First-principles data

1T-TiTe2 (space group P-3m1) by DFT (LDA) → density of states within about 0.2 eV of the Fermi level 0.479 states/eV per atom, mean Fermi velocity 4.571 10⁵ m/s
ordered Rb0.5Li0.5BiO3 (space group No. 146) by DFT (PBEsol) → formation energy -1.08 eV/atom
NbSiC2 (space group No. 186) by SevenNet-l3i5 (machine-learned potential) (remark: without LO-TO splitting) → highest zone-center phonon 709 cm-1
V2WNb2C5 (space group R-3m) by rev-vdW-DF2 → density of states within about 0.2 eV of the Fermi level 0.525 states/eV per atom
tetragonal hafnium oxide by SevenNet-0 (machine-learned potential) → elastic constant C11 348.3 GPa, elastic constant C12 223.9 GPa, elastic constant C13 49.13 GPa, elastic constant C33 217.8 GPa, elastic constant C44 -4.30 GPa
Zr2CN (space group P4/mmm), on the lattice of Ti2CN by DFT (r2SCAN) (remark: without LO-TO splitting) → highest zone-center phonon 716 cm-1
intermetallic FeCu3 (space group No. 123), biaxially strained by +1.2% in the (001) plane by DFT (PBEsol) → magnetic moment 0.00 μB/atom
ZrTiSi2 (space group Pmmm), at 4 GPa by DFT (r2SCAN) → density of states within about 0.2 eV of the Fermi level 0.442 states/eV per atom, mean Fermi velocity 5.362 10⁵ m/s
SnGe6Pb (space group No. 6) by DFT (PBE) → formation energy 0.11 eV/atom
MnP-type nickel monosilicide (space group No. 62) by DFT (LDA) → volume 11.5 Å³/atom [experiment: volume 12.15 Å³/atom (diffraction)]
B2 MnAu (space group No. 221) by DFT (PBE) → density of states within about 0.4 eV of the Fermi level 0.585 states/eV per atom, largest spin moment on one atom 3.794 μB [experiment: MnAu (CsCl type, tetragonally distorted at room temperature, P4/mmm): ordered moment 4.6 μB (for Mn, extrapolated to 0 K)]
Rb5PF2 (space group No. 123) by PET-MAD-S 1.6+D3(BJ) (machine-learned potential) → lowest optical phonon at the zone centre (negative if imaginary) 39.16 cm⁻¹
rock-salt zirconium carbide (space group No. 225) by DFT (LDA) → density of states within about 0.2 eV of the Fermi level 0.157 states/eV per atom, mean Fermi velocity 5.534 10⁵ m/s
sodium orthovanadate (space group No. 121), biaxially strained by +2.4% in the (001) plane, cell otherwise fixed by r2SCAN0 → theoretical smallest direct gap 6.681 eV
Zr2InC MAX phase (space group No. 194) by DFT (PBE) → density of states within about 0.2 eV of the Fermi level 0.286 states/eV per atom
ScInN2 (space group R-3m), +0.8% biaxial strain in the (0001) plane by DFT (PBEsol) → theoretical band gap 1.90 eV